Calculated properties

SrScInO₄ in Cmc2₁, #36 / DFT-r2SCAN / electron effective mass 0.46 mₑ
hexagonal InGaO3 in P63/mmc / DFT-r2SCAN / lattice parameter a 3.329 Å / c-axis length 12.07 Å / density 6.667 g/cm3 / ⟨d_NN⟩ 1.992 Å / min. In–1NN distance 2.193 Å / longest In bond length in the first coordination shell 2.193 Å [measured: a = 3.31, c = 12.039 Å (database record of J. Inorg. Nucl. Chem. 30)]
orthorhombic Cu₂GeSe₃, (010) in-plane biaxial strain of -0.5% / DFT-r2SCAN / lattice parameter a 3.967 Å / lattice constant b 11.77 Å / c-axis length 5.510 Å / density 5.638 g/cm3 / ⟨d_NN⟩ 2.382 Å / min. Se–1NN distance 2.374 Å [measured: Cu2GeSe3 (Imm2): a = 5.589, c = 5.485 Å (298 K, on the paper's own axes); unstrained Cu2GeSe3 (Imm2): density = 5.65 g/cm³]
Ga₅AlP₅As in P3m1, #156 / DFT-HSE06 / calculated band gap 2.05 eV
SnNb₂O₆ in C2/c, #15, (001) plane strained biaxially by -4.5%, remaining dimensions unchanged / DD-PBE0 / calculated band gap 2.26 eV [measured: unstrained SnNb2O6 (C2/c): optical gap = 2.33 eV (roughly, with about 2.45 eV in most powders from a flux, at an unstated temperature, by diffuse reflectance)]
PtCo₄Pd in P2/m, #10 / DFT-HSE06 / V/N 13.6 Å3/atom
Cs₂MgI₃Cl in Immm, #71 / DFT-PBEsol / V/N 40.1 Å3/atom
InGaAlAs3 in P3m1, -3% uniaxial strain along [0001] / DFT-PBEsol / V/N 24.1 Å3/atom
Hf₃TaC in Pm3̄m, #221 / DFT-PBEsol / V/N 17.7 Å3/atom
CdMg₂SO₂ in Cm, #8 / DFT-HSE06 (remark: doubtful: it includes the strain energy of another functional's geometry) / energy relative to the composition-weighted average of CdMg₂O₃ and CdMg₂S₃ in their P3m1 forms 67.51 meV atom⁻¹
YGaCO in R3̄m, #166, at the lattice parameters of ScGaCO / DD-RSH-CAM / calculated direct gap E_g,dir 2.560 eV
Ga₂AlB₂P₅ in Cm, #8 / DFT-HSE06 / ΔE_f -0.36 eV per atom
Hf₂O in P3̄m1, #164, at the lattice parameters of Ti₂O / DFT-PBEsol / ρλ figure of merit for basal-plane transport 22.30 10⁻¹⁶ Ω m² / c-axis resistivity–mean free path product 9.758 10⁻¹⁶ Ω m²
Ag₂ZnPbTe₄ in I4̄, #82 / DFT-r2SCAN / average DOS within approximately ±0.2 eV of the Fermi level 0.139 states/eV per atom
moganite (SiO₂) in C2/c, #15 / DFT-HSE06 / calculated band gap 7.77 eV [measured: SiO2 (α-quartz, P3121): band gap = 8.9 eV]
ZrNiSi₂ in P4mm, #99 / DFT (LDA) / ΔE_f -0.61 eV per atom
Ca₂Pd₂Zn in C2/m, #12 / DFT-HSE06 / V/N 21.8 Å3/atom
NaLa2TaO6 in P21/c, +1.5% shear strain between [010] and [100] / DFT-r2SCAN / lowest zone-centre optic mode frequency (negative when imaginary) 62.09 cm^-1
Ca2CdO3 in Immm / DFT-r2SCAN / V/N 14.3 Å3/atom
Hf₃Si₂ in P4/mbm, #127, (001) in-plane biaxial strain of +1% / MS-PBEl / average DOS within approximately ±0.2 eV of the Fermi level 0.695 states/eV per atom / strain energy 2.458 meV atom⁻¹ / average in-plane stress (tensile positive) 2.174 GPa
ScCo2Sn in Fm-3m, at 10 GPa / OFR2 / magnetic moment 0.26 Bohr magnetons per atom [measured: ScCo2Sn (Fm-3m) at ambient pressure: saturation moment per atom = 0.255 μB (at 4.2 or 5 K)]
GaN / TM / calculated band gap 1.92 eV [measured: band gap = 3.39 eV (2H, 300 K)]
RaPbSeO6 in P312 / PET-MAD-S 1.6 (machine-learned potential) / lowest zone-centre optic mode frequency (negative when imaginary) 67.63 cm^-1
SrNi₂Si in Pmmn, #59 / DFT-r2SCAN / calculated band gap 0.00 eV